First-principles data

1. C1 Fe2 Ge1 Pr1 (Cmcm, No. 63): r2SCAN V/N 15.5 Å³ per atom
2. Ga2 Mg2 O9 Ti2 (P-3c1, No. 165), no spin: HSE06 V/N 10.0 Å³ per atom
3. F8 Na2 Zn3 (C2/m, No. 12): r2SCAN V/N 12.9 Å³ per atom
4. Ca3Ga4O9 (Cmm2): HSE06 V/N 13.4 Å³ per atom [measured: volume = 13.39 Å³/atom (diffraction)]
5. Ho1 Te3 (Cmcm, No. 63): r²SCAN+D4 V/N 29.8 Å³ per atom [measured: volume = 29.07 Å³/atom (300 K, diffraction)]
6. AgZnInTe3 (C222): r²SCAN+rVV10 V/N 31.6 Å³ per atom
7. N1 Ti1: r2SCAN V/N 9.5 Å³ per atom [measured: volume = 9.51 Å³/atom (diffraction)]
8. Co1 Ge5 Mn2 (P-4n2, No. 118): r2SCAN V/N 14.5 Å³ per atom